With r2SCAN, we obtain for stannite copper cadmium germanium selenide (-2.4% biaxial strain parallel to (001)) a strain normal to the (001) plane of 3.195 %.
Calculations on CdPbSe2 (R-3m) with MACE-MPA-0 (machine-learned potential) yield a volume of 27 Å³/atom.
Calculations on NbW3Se8 (niobium tungsten selenide) (P-6m2) ((0001) plane strained biaxially by +3%, remaining dimensions unchanged) with r2SCAN+rVV10 yield a lowest optical phonon at the zone centre (negative if imaginary) of 12.96 cm⁻¹.
With LDA, we obtain for VPtSi (vanadium platinum silicide) (F-43m) a formation energy of -0.4 eV/atom.
Calculations on TaVO5 (tantalum vanadium oxide) (P2_1/m) (shear strain of +6.75% between the [100] and [010] directions) with AM05 (remark: doubtful) yield a hole mass (harmonic mean over directions) of 2.483 m_e.
Calculations on wurtzite CdS (P63mc) (+2.4% biaxial strain in the (0001) plane) with Stillinger-Weber (force field) yield a volume of 26 Å³/atom. Measurements on unstrained CdS (P63mc) find a volume of 25.12 Å³/atom (diffraction).
Calculations on 3C-gallium phosphide (uniaxially strained by -1% along [110]) with GFN1-xTB (tight binding) yield a lowest optical phonon at the zone centre (negative if imaginary) of 300.6 cm⁻¹.
Calculations on ordered ZnGe0.25Si0.75As2 (P-4) with MACE-MPA-0+D3(BJ) (machine-learned potential) (remark: without LO-TO splitting) yield a highest zone-center phonon frequency of 391 cm-1.
With PET-OMat-S (machine-learned potential), we obtain for Mn2NiCuSb2 (manganese nickel copper antimonide) (R3m) a formation energy of -0.1 eV/atom.
With RPBE, we obtain for Mg2TiSiO6 (R3) (uniaxially strained by -2% along [1-100]) a hole mass (harmonic mean over directions) of 1.764 m_e, an energy relative to the unstrained cell of 3.416 meV/atom and a uniaxial stress, positive in tension of -5.488 GPa.
Calculations on L12 MgAg3 (Pm-3m) (+1% biaxial strain parallel to (001)) with PBEsol yield a volume of 17 Å³/atom. In the lab, unstrained MgAg3 (Pm-3m) shows a volume of 17.34 Å³/atom (diffraction).
With PBE, we obtain for Cu12Sn3Sb (copper tin antimonide) (Pmm2) (+1.5% biaxial strain parallel to (001)) (remark: doubtful) an energy relative to the unstrained cell of 2.992 meV/atom.
With CHGNet 0.3.0 (machine-learned potential), we obtain for a two-dimensional crystal of gallium(II) sulfide (-1.5% in-plane biaxial strain) a lowest optical phonon at the zone centre (negative if imaginary) of 19.94 cm⁻¹.
With PBE+U, we obtain for CaMg4Sc intermetallic (R3m) (fixed CaMg4Nd cell) a density of states within about 0.4 eV of the Fermi level of 1.014 states/eV per atom.
Calculations on Fe7Ni intermetallic (C2/m) with EAM (force field) (remark: without LO-TO splitting) yield a highest zone-center phonon frequency of 369 cm-1.
Calculations on Pb4Ga intermetallic (I4/mmm) with PET-MAD-S 1.6 (machine-learned potential) (remark: without LO-TO splitting) yield a highest zone-center phonon frequency of 108 cm-1.
With PBE, we obtain for ordered Ba0.5Sr0.5NbO3 (R-3m) (fixed BaSrTi2O6 cell) a density of states within about 0.2 eV of the Fermi level of 0.214 states/eV per atom.
Calculations on LiPt6Pd intermetallic (P4/mmm) (ε = -3% along [001], all other strain components zero) with PBEsol yield a density of states within about 0.2 eV of the Fermi level of 0.950 states/eV per atom, an energy relative to the unstrained cell of 14.13 meV/atom and a uniaxial stress, positive in tension of -10.78 GPa.
With MS2, we obtain for wurtzite copper iodide a theoretical band gap of 1.5 eV. Experimentally, CuI (sphalerite, F-43m) has a band gap of 3.06 eV (298 K).
Calculations on MgVAsO6 (Cm) (at p = 3 GPa) with HSE06 yield a theoretical band gap of 3.9 eV.
Calculations on Zr4Cu4HgGe (zirconium copper mercury germanide) (Cmmm) (-0.5% biaxial strain parallel to (010)) with SevenNet-0 (machine-learned potential) yield an energy relative to the unstrained cell of 0.409 meV/atom and a mean in-plane stress, positive in tension of -0.756 GPa.
Calculations on CuMg intermetallic (Pm-3m) with PBEsol yield a density of states within about 0.2 eV of the Fermi level of 0.290 states/eV per atom and a mean Fermi velocity of 11.54 10⁵ m/s.
Calculations on a sheet of WS2 with HSE06 yield an ionization energy of 6.2 eV.
With PBEsol, we obtain for Al2Sn2O7 (aluminum tin oxide) (C2/m) (remark: doubtful: it relaxed to a cell whose proportions differ from the given one's by over 8%) a formation energy of -2.1 eV/atom.
Calculations on ordered Ge0.625Si0.375 (Cm) (+3% biaxial strain parallel to (001)) with Tersoff (force field) yield an energy relative to the unstrained cell of 20.16 meV/atom and a mean in-plane stress, positive in tension of 4.774 GPa.
With PBE, we obtain for NbVN2 (niobium vanadium nitride) (Pmm2) a density of states within about 0.4 eV of the Fermi level of 0.183 states/eV per atom.
With PET-MAD-S 1.6 (machine-learned potential), we obtain for ordered Ga0.75Al0.25Sb (Amm2) (uniaxially strained by -1% along [010]) an energy relative to the unstrained cell of 0.637 meV/atom and a uniaxial stress, positive in tension of -0.728 GPa.
With PET-MAD-S 1.6 (machine-learned potential), we obtain for fluorite-type PtGa2 (remark: without LO-TO splitting) a highest zone-center phonon frequency of 160 cm-1.
Calculations on lanthanum oxytelluride (I4/mmm) with PBE yield a volume of 23 Å³/atom. In the lab, it shows a volume of 22.26 Å³/atom (diffraction).
Calculations on CoZnO2 (cobalt zinc oxide) (Cm) ((001) plane strained biaxially by -3%, remaining dimensions unchanged) with PBEsol yield a spin polarisation near the Fermi level of -81.15 %, a largest spin moment on one atom of 2.491 μB and a mean in-plane stress, positive in tension of -7.635 GPa.
Calculations on IrRuCo2 intermetallic (P4/mmm) (fixed TaRuCo2 cell) with LDA (VWN) yield a theoretical band gap of 0.0 eV.
With PET-OMat-S (machine-learned potential), we obtain for CdIn2GeO6 (P-6m2) (at p = 4 GPa) a volume of 13 Å³/atom.